First-principles data

| Crystal | Space group | Case | Theory | Remark | Result | measured |
|---|---|---|---|---|---|---|
| K3MoO3F3 | R3 | - | DFT (PBEsol) | - | G_Hill 15.55 GPa; VRH Young's modulus 40.50 GPa; elastic stiffness constant C11 62.97 GPa; elastic stiffness constant C12 30.50 GPa; elastic stiffness constant C13 24.00 GPa | - |
| MgTaCu2 | Fm-3m | - | r2SCAN meta-GGA | - | calculated energy band gap 0.00 eV | - |
| LiNbOsPb | F-43m | - | DFT (PBEsol) | - | static dielectric constant 49.5 | - |
| Ba2PtCu | Amm2 | - | DFT (PBEsol) | - | B0 33 GPa | - |
| KTlPb2Cl6 | R3 | +2% biaxial strain in the (10-10) plane | r2SCAN meta-GGA | - | c lattice constant 19.50 Å; crystallographic density Dx 4.260 g/cm3; average distance from each atom to its closest neighbor 2.928 Å; shortest K–X distance (X in the first shell) 3.151 Å; distance from K to its farthest first-shell neighbor 3.242 Å; (10-10) out-of-plane strain -2.551 % | - |
| orthorhombic LaGaO3 | - | - | CHGNet 0.3.0+D3(BJ) (machine-learned potential) | - | atomic volume 12.0 Å³/atom | volume 11.74 Å³/atom (diffraction) |
| CaClI | C2/m | pressure: 1 GPa | HSE06+D3 | - | a-axis length 13.77 Å; b lattice parameter 4.297 Å; c lattice constant 7.298 Å; crystallographic density Dx 3.362 g/cm3; average distance from each atom to its closest neighbor 2.852 Å; shortest I–X distance (X in the first shell) 3.103 Å | - |
| ordered Rb0.5Cs0.25K0.25AgS | C2/m | ε_biax = +2% in the (100) plane | HISS | - | calculated energy band gap 1.84 eV | - |
| Ga6AlN7 | I-4m2 | - | r2SCAN meta-GGA | - | conduction-band effective mass 0.20 m0 | - |
| TaPt2Al | P4/mmm | - | PET-OMat-S (machine-learned potential) | without LO-TO splitting | top zone-centre optical mode 298 cm^-1 | - |
| LuAl | Pm-3m | - | r2SCAN meta-GGA | - | average DOS within approximately ±0.2 eV of the Fermi level 0.372 states/eV per atom; Fermi-surface average of vF 7.057 10⁵ m/s; G_Hill 41.43 GPa; VRH Young's modulus 104.3 GPa; elastic stiffness constant C11 90.76 GPa; elastic stiffness constant C12 62.86 GPa | - |
| Ge3Sb2Se2Te4 | R3m | - | r²SCAN+rVV10 | without LO-TO splitting | top zone-centre optical mode 196 cm^-1 | - |
| YAlN2 | P3m1 | - | MGGAC | - | mh* (harmonic average over directions) 1.881 m0 | - |
| SrLa2SnO6 | R3 | lattice parameters set to CaLa2SnO6 values | DFT (PBEsol) | without LO-TO splitting | top zone-centre optical mode 643 cm^-1 | - |
| Na2PbHgCl6 | R3 | - | DFT (PBEsol) | - | atomic volume 26.6 Å³/atom | - |
| ordered AlP0.4As0.2Sb0.4 | R3m | ε_biax = -2% in the (0001) plane | HISS+SOC | - | calculated lowest direct band-gap energy E_dir 1.420 eV; strain energy 10.21 meV atom⁻¹; average in-plane normal stress (+ tensile, − compressive) -3.499 GPa | - |